Calculated properties

| crystal | symmetry | system | lab value | method | remark | result |
|---|---|---|---|---|---|---|
| Hf1 Pt1 Si1 | Pnma | - | - | PET-OMAD-S (machine-learned potential) | - | enthalpy of formation -1.17 eV/atom |
| Au4 Sc1 | I4/m | - | - | LAK | - | volume per atom 19.1 Å³ per atom |
| ScRh2Pt | P4/mmm | - | - | DFT-r2SCAN | - | ρ(300 K) 11.4 μΩ·cm |
| NbW | Imma | - | - | DFT-PBEsol | - | D(E) averaged from about 0.4 eV below to about 0.4 eV above EF 0.692 states/eV per atom |
| ordered Mg0.375Zn0.625S0.875Se0.125 | P3m1 | - | - | DFT-r2SCAN | - | electron band mass 0.22 mₑ |
| ordered Sc0.75In0.25N | Pm-3m | - | - | PBEsol on HSE06 bands + SOC | - | orientation-averaged electron mobility at 300 K 348.6 cm²/Vs; electron mobility μe in the loading direction at T = 300 K 348.6 cm²/Vs; average μe perpendicular to the stress direction at T = 300 K 348.6 cm²/Vs; μp at 300 K (isotropic average) 213.8 cm²/Vs; hole mobility along the stress direction at 300 K 213.8 cm²/Vs; mean transverse hole mobility μh (⊥ loading axis, T = 300 K) 213.8 cm²/Vs |
| 4H-ZnS | P63mc | +2.4% uniaxial strain along [11-20] | unstrained ZnS (4-layer polytype, P63mc): volume 19.81 Å³/atom (diffraction) | DFT (LDA) | - | volume per atom 19.2 Å³ per atom |
| Gd1 O4 V1 | P4/nbm | - | - | DFT-HSE06 | - | enthalpy of formation -3.02 eV/atom |
| alpha-HgS | - | [0001]–[1-100] shear strain: +2.25% | unstrained HgS (P3121): highest zone-centre phonon 342 cm⁻¹ (Raman and infrared spectroscopy) | r2SCAN+D3(BJ) | without LO-TO splitting | highest phonon wavenumber at q = 0 (without LO–TO splitting) 346 1/cm |
| ordered Cd0.25Zn0.75Te | R3m | ε = +4.5% along [11-20], all other strain components zero | - | DFT-PBEsol | doubtful | ε(0) 12.7 |
| Ge1 Hf1 O8 Pb2 | Immm | - | - | DFT-PBEsol | - | volume per atom 12.5 Å³ per atom |
| FeB-type TiSi | Pnma | (100) in-plane biaxial strain of -0.8% | - | PET-MAD-S 1.6 (machine-learned potential) | - | volume per atom 14.7 Å³ per atom |